| Crystal | Space group | Case | Functional | Remark | Result | measured |
|---|---|---|---|---|---|---|
| Zn6CdO7 | C2 | - | r2SCAN+D4 | - | calculated widest gap near the Fermi level 0.879 eV; calculated gap between filled and empty levels 0.879 eV | - |
| Zn2CdMgO4 | I-42m | neutral Cd monovacancy (VCd), simulation box of 32 atoms | DFT-r2SCAN | doubtful: the cell, or its vacuum, may be too small for this result | calculated widest gap near the Fermi level 0.880 eV; calculated gap between filled and empty levels 0.393 eV | - |
| Be2Zn3S3Se2 | R3m | neutral Zn vacancy (next to 3 S and 1 Se), 70-atom cell | DD-RSH-CAM | - | calculated widest gap near the Fermi level 3.169 eV; largest spin moment on one atom 0.217 μB | - |
| MnSbS2Cl | Pnma | Se substituting for S (5-fold site), 1 in 16 | DFT-PBEsol | not the ground state | calculated widest gap near the Fermi level 0.400 eV; calculated gap between filled and empty levels 0.400 eV | - |
| MgZn7O8 | I-4m2 | Al substituting for Zn (site 2 of 2), 1 in 14 | DFT-HSE06 | - | calculated widest gap near the Fermi level 2.493 eV; calculated gap between filled and empty levels 0.000 eV | - |
| ZrHfSSe3 | P-3m1 | - | HSE06+D3(BJ) | - | calculated widest gap near the Fermi level 0.970 eV; calculated gap between filled and empty levels 0.970 eV | - |
| Pb7S3Se2Te2 | P1 | substitutional Sb impurity at the Se site (SbSe) (site 2 of 2), 1 out of 4 | DFT-HSE06 | - | calculated widest gap near the Fermi level 0.547 eV; calculated gap between filled and empty levels 0.000 eV | - |
| Cd8S4SeTe3 | Cm | substitutional Ag impurity at the Cd site (AgCd) (site 4 of 8), doped with 6.25% silver | DFT-HSE06 | - | calculated widest gap near the Fermi level 0.993 eV; calculated gap between filled and empty levels 0.000 eV | - |
| Ga2Al3N5 | I-4m2 | neutral N vacancy (next to 4 Ga), 50-atom cell | DFT-r2SCAN | - | calculated widest gap near the Fermi level 2.019 eV; calculated gap between filled and empty levels 0.744 eV | Ga2Al3N5 (alloy, P63mc): band gap = 5.0 eV (film, 10 K, band-edge photoluminescence peak) |
| CdCN2 | R-3m | substitutional Be impurity at the Cd site (BeCd), 1 out of 13 | r2SCANh | - | calculated widest gap near the Fermi level 3.518 eV; calculated gap between filled and empty levels 3.518 eV | - |
| BiCaS2Br | C2/m | substitutional As impurity at the S site (AsS) (4-fold site), 1 out of 12 | DFT-PBEsol | - | calculated widest gap near the Fermi level 1.233 eV; calculated gap between filled and empty levels 0.362 eV | - |
| CsCuZrSe3 | Cmcm | Sb substituting for Se (6-fold site), 1 in 18 | DFT-HSE06 | - | calculated widest gap near the Fermi level 0.702 eV; calculated gap between filled and empty levels 0.000 eV | - |
| Sn2Ge6Se7Te | Pm | neutral Ge on the Sn site (GeSn) (site 1 of 2), simulation box of 32 atoms | DFT-HSE06 | - | calculated widest gap near the Fermi level 1.253 eV; calculated gap between filled and empty levels 1.253 eV | - |
| Al5Ga2N7 | C2/m | - | DFT-r2SCAN | - | calculated widest gap near the Fermi level 3.707 eV; calculated gap between filled and empty levels 3.707 eV | - |
| Hg6SSe2Te3 | P1 | neutral Te monovacancy (VTe) (site 1 of 3), simulation box of 36 atoms | DFT-HSE06 | - | calculated widest gap near the Fermi level 0.551 eV; calculated gap between filled and empty levels 0.551 eV | - |
| trirutile-type Ta2MgO6 | - | substitutional Au impurity at the Mg site (AuMg), 1 out of 4 | DD-RSH-CAM | doubtful: a hybrid seldom loses a moment, so this one has probably kept a false state from its start | calculated widest gap near the Fermi level 1.577 eV; calculated gap between filled and empty levels 0.000 eV; net spin moment of the cell 0.000 μB; largest spin moment on one atom 0.000 μB | Ta2MgO6 (P42/mnm): optical gap = 4.28 eV (at an unstated temperature, from the absorption edge in transmission, on a single crystal) |
| wurtzite ZnTe | P63mc | Bi substituting for Zn, 1 in 18 | DFT-PBEsol | doubtful: the moment doesn't fit the electron count, so bands are partly filled on this k-mesh | calculated widest gap near the Fermi level 1.171 eV; calculated gap between filled and empty levels 0.000 eV | ZnTe (P63mc): band gap = 2.3 eV (nanostructure, micro-photoluminescence of single nanowires at room temperature) |
| ZnGaInO4 | R3m | neutral N in an interstitial position (N_i), simulation box of 28 atoms | DFT-r2SCAN | - | calculated widest gap near the Fermi level 0.489 eV; calculated gap between filled and empty levels 0.489 eV | undoped ZnGaInO4 (R-3m): band gap = 3.5 eV (single crystal) |
| SnGe2SiSe8 | P2 | substitutional Sb impurity at the Se site (SbSe) (next to 1 Si and 1 Sn), 1 out of 16 | GW (G0W0@r2SCAN) | - | calculated widest gap near the Fermi level 1.229 eV; calculated gap between filled and empty levels 1.229 eV | - |
| Bi2ZnF8 | C2/m | substitutional S impurity at the F site (SF) (next to 1 Bi and 1 Zn), 1 out of 32 | DFT-PBEsol | doubtful | calculated widest gap near the Fermi level 2.590 eV | - |
| NaBS2 | R-3c | substitutional Se impurity at the S site (SeS) (2-fold site), 1 out of 24 | r2SCAN0 | - | calculated widest gap near the Fermi level 4.542 eV; calculated gap between filled and empty levels 4.542 eV | - |
| AlInCu2S2Se2 | C2 | substitutional P impurity at the Se site (PSe), 1 out of 10 | DFT-HSE06 | doubtful: the cells may be in different spin or electronic states, so their differences needn't come from the stated change | calculated widest gap near the Fermi level 1.589 eV; calculated gap between filled and empty levels 0.000 eV | - |
| Al2GaIn2As5 | I-4m2 | substitutional Hg impurity at the Al site (HgAl), 1 out of 6 | DFT-HSE06 | - | calculated widest gap near the Fermi level 1.042 eV; calculated gap between filled and empty levels 0.000 eV | - |
| CaMgGe | P4/nmm | neutral Ge interstitial, 48-atom cell | DFT-HSE06 | doubtful | calculated widest gap near the Fermi level 0.208 eV; calculated gap between filled and empty levels 0.208 eV | - |